DFT results

Crystal  Space group  Case  measured  Theory  Remark  Result
CdZn4S3Te2  Imm2, No. 44  -  -  MACE-MPA-0+D3(BJ) (machine-learned potential)  -  lowest optical phonon at the zone centre (negative if imaginary) 27.36 cm⁻¹
Mg4Pt2Ga3  C2/m  (001) surface, 10.9 Å film  -  EV93  doubtful  density of states within about 0.2 eV of the Fermi level 0.401 states/eV per atom
Ca5ZnO6  C2/m  In substituting for Ca (site 3 of 3), 1 in 20  -  hybrid DFT (HSE06)  doubtful: it includes the strain energy of another functional's geometry  substitution energy 5.13 eV
Pb4SnSSe4  C2/m, No. 12  -  -  MACE-MPA-0 (machine-learned potential)  -  volume 29.1 Å³ per atom
Ba4CaF10  I4/m, No. 87  -  -  DFT (LDA)  doubtful: it includes the strain energy of another functional's geometry  energy of formation -4.24 eV per atom
Ge4Se3Te  P21/m  sheet, 1 layer  -  GW (G0W0@PBEsol)  -  calculated band gap 1.94 eV
Hf2Ti3Nb3C4  P3m1  N substituting for C (site 3 of 4), 1 in 16  -  DFT (r2SCAN)  -  density of states within about 0.4 eV of the Fermi level 0.637 states/eV per atom
monoclinic Y2O3  C2/m, No. 12  substitutional silicon on the oxygen site (site 3 of 5), on 1 of 27 sublattice sites  undoped Y2O3 (cubic, Ia-3): band gap = 5.6 eV  hybrid DFT (HSE06)  -  calculated widest gap near the Fermi level 2.105 eV; calculated gap between filled and empty levels 1.398 eV; net spin moment of the cell 2 μB; largest spin moment on one atom 0.798 μB
Fe11Ge5  Pm-3m, No. 221  neutral iron-on-germanium antisite defect (site 2 of 3), 32-atom supercell, Ge-rich conditions  -  r²SCAN-L  doubtful: it includes the strain energy of another functional's geometry  defect formation energy 0.17 eV
TbRu2P2 (100)  I4/mmm, No. 139  4.0 Å thin film  -  DFT (PBEsol)  -  mean distance to the nearest neighbour 2.394 Å; distance between the film's outermost nuclei 2.104 Å; shortest distance between two atoms 2.273 Å
LaPd6Cu6  C2/m, No. 12  neutral palladium vacancy (site 3 of 3), 26-atom cell, chemical potentials of the pure elements  -  hybrid DFT (HSE06)  doubtful: it includes the strain energy of another functional's geometry  defect formation energy 1.72 eV
IrPd3  I4/mmm, No. 139  neutral iridium vacancy, 32 atoms per supercell  -  DFT (r2SCAN)  -  density of states within about 0.4 eV of the Fermi level 1.372 states/eV per atom
CuInTe2  I-42d  Tl substituting for In, 1 in 10  -  hybrid DFT (HSE06)  -  lattice constant a 6.254 Å; lattice constant c 12.55 Å; mean distance from the doped site to its 4 nearest neighbours 2.870 Å; change in volume per atom 0.300 %
RbCN4HO  P-1, No. 2  substitutional phosphorus on the carbon site, on 1 of 6 sublattice sites  -  DFT (LDA)  -  net spin moment of the cell 1 μB; largest spin moment on one atom 0.400 μB
LaY3Te4  Cmmm, No. 65  neutral nitrogen interstitial, 48-atom cell, chemical potentials of the pure elements  -  DFT (PBEsol)  -  defect formation energy -2.10 eV
Zn3V2O8  Cmce  Re substituting for V, 1 in 4  -  DFT (PBEsol)  -  substitution energy 5.02 eV
Ru2CoNi  P-6m2, No. 187  -  -  PET-OMat-S (machine-learned potential)  -  bulk modulus 233 GPa
W3MoCr2  P4/mmm, No. 123  -  -  v2-sregTM  -  calculated band gap 0.00 eV
PuSb  Fm-3m  -  saturation moment per atom = 0.34 μB (single crystal, 5 K, SQUID magnetization)  HSE12  -  net moment 2.53 μB per atom
Pb5Sn2Se2Te5  Cm, No. 8  substitutional germanium on the tin site (next to 3 Se and 3 Te), on 1 of 6 sublattice sites  -  revTPSS  doubtful: it includes the strain energy of another functional's geometry  substitution energy 0.78 eV
CdSnZn2Te4  I-4  (100) surface, 16.3 Å film  -  DFT (PBEsol)  -  surface energy 0.26 J/m²
CuBSTe  I2_12_12_1, No. 24  -  -  DFT (PBEsol)  doubtful  static permittivity 12.0
CrAlSe3  Cmc2_1, No. 36  nanosheet, layer number N = 1  -  vdW-DF-cx  -  largest spin moment on one atom 2.989 μB
CoPt7  Fm-3m, No. 225  substitutional iridium on the cobalt site, on 1 of 4 sublattice sites  -  HSEsol  doubtful  net spin moment of the cell 21.63 μB
Hf3Sn2S5Se5  P3m1, No. 156  substitutional indium on the tin site (site 2 of 2), on 1 of 6 sublattice sites  -  r²SCAN0  -  calculated gap between filled and empty levels 0.000 eV
Sr2Pt4Al3Si  C222, No. 21  substitutional lead on the aluminum site (4-fold site), on 1 of 9 sublattice sites  -  DFT (PBEsol)  -  lattice constant a 6.222 Å; lattice constant b 6.326 Å; lattice constant c 9.881 Å; mean distance from the doped site to its 4 nearest neighbours 2.683 Å; change in volume per atom 2.178 %
Pd3Au12In  P4/mmm, No. 123  neutral indium-on-palladium antisite defect (site 1 of 2), 32-atom cell, chemical potentials of the pure elements  -  DFT (r2SCAN)  -  defect formation energy -0.12 eV
K2HfPoO6  Fm-3m, No. 225  neutral hafnium-on-potassium antisite defect, 30-atom cell, chemical potentials of the pure elements  -  r²SCAN+D3(BJ)  -  defect formation energy -1.86 eV
InSbS  C2/m, No. 12  substitutional oxygen on the sulfur site, on 1 of 12 sublattice sites  -  OFR2  -  calculated widest gap near the Fermi level 0.915 eV; calculated gap between filled and empty levels 0.915 eV
CaPtAs  Pmc2_1, No. 26  substitutional scandium on the calcium site (next to 4 As and 6 Pt), on 1 of 8 sublattice sites  -  DFT (PBEsol)  -  substitution energy 0.00 eV
Ti2TaRu4Al  R3m  Nb substituting for Ta, 1 in 4  -  HSE03  -  density of states within about 0.4 eV of the Fermi level 0.074 states/eV per atom
Sr2Bi2O2S3  C2/m, No. 12  -  -  DFT (r2SCAN)  -  hole mass (harmonic mean over directions) 0.552 m_e